DFT results

Q: What does HSE06 give for ZnNiF6 [P-31c]?
A: The calculated band-gap energy is 4.12 eV.

Task: estimate the r²SCAN result for Cu4Lu2La [#71].
Answer: calculated band-gap energy 0.00 eV

Task: estimate the GW (G0W0@r²SCAN) result for rock-salt RbF (start: r²SCAN).
Answer: calculated band-gap energy 9.87 eV
Measurements on it find a band gap of 10.3 eV (rock salt, mostly low-temperature values).

Q: What does HSE06 give for TlAl3P2S2 [I-4m2]?
A: The calculated band-gap energy is 2.51 eV.

Task: estimate the HSE06 result for NeWS2 [#187].
Answer: calculated band-gap energy 2.29 eV

Q: What does HSE06 give for GaOBr [#59]?
A: The calculated band-gap energy is 3.88 eV.

Task: estimate the DD-r²SCANH result for davemaoite (CaSiO3) [#221].
Answer: calculated band-gap energy 7.55 eV

Q: What does HSE06 give for HgSO4 [#63]?
A: The calculated band-gap energy is 3.14 eV.
As measured, HgSO4 (Pmn21) has a band gap of 4.13 eV (298 K, UV-Vis-NIR transmittance).

Task: estimate the r²SCAN result for TiW2B4 [P42/mmc].
Answer: calculated band-gap energy 0.00 eV

Q: What does r²SCAN give for GaRh2La2 [#71]?
A: The calculated band-gap energy is 0.00 eV.

Q: What does HSE06 give for NbLuO4 [#35]?
A: The calculated band-gap energy is 4.76 eV.

Task: estimate the HSE06 result for HgAl2O7B2 [#155].
Answer: calculated band-gap energy 4.24 eV

Task: estimate the HSE06 result for α-GeS.
Answer: calculated band-gap energy 1.67 eV
As measured, it has a band gap of 1.59 eV (single crystal, room-temperature absorption).

Task: estimate the HSE06 result for LiNO3 [#167].
Answer: calculated band-gap energy 5.11 eV

Task: estimate the HSE06 result for MoO3-II [#11].
Answer: calculated band-gap energy 3.29 eV
In experiments on MoO3 (Pnma), the band gap is 2.9 eV (direct).

Task: estimate the r²SCAN result for Ag4PtBa2Cs [#166].
Answer: calculated band-gap energy 0.00 eV

Task: estimate the r²SCAN+rVV10 result for Au3I2Br [#67].
Answer: calculated band-gap energy 1.48 eV

Q: What does r²SCAN give for Al6AcBa [#38]?
A: The calculated band-gap energy is 0.00 eV.

Task: estimate the HSE06 result for La3AsS3 [#5].
Answer: calculated band-gap energy 1.27 eV

Task: estimate the r²SCAN result for Ni4MgSm [#216] (remark: 4f levels left out).
Answer: calculated band-gap energy 0.00 eV

Task: estimate the r²SCAN result for pure-silica chabazite (SiO2) [#166].
Answer: calculated band-gap energy 6.58 eV
Experiment gives SiO2 (amorphous, fused silica) a band gap of 9.0 eV (298 K).

Q: What does HSE06 give for ZnF2 [#164]?
A: The calculated band-gap energy is 6.51 eV.
Measurements on ZnF2 (P42/mnm) find a band gap of 7.0 eV.

Q: What does HSE06 give for ScNa3Br6 [#146]?
A: The calculated band-gap energy is 4.70 eV.

Task: estimate the DD-r²SCANH with spin-orbit coupling result for HgYP3O9 [#188].
Answer: calculated band-gap energy 6.77 eV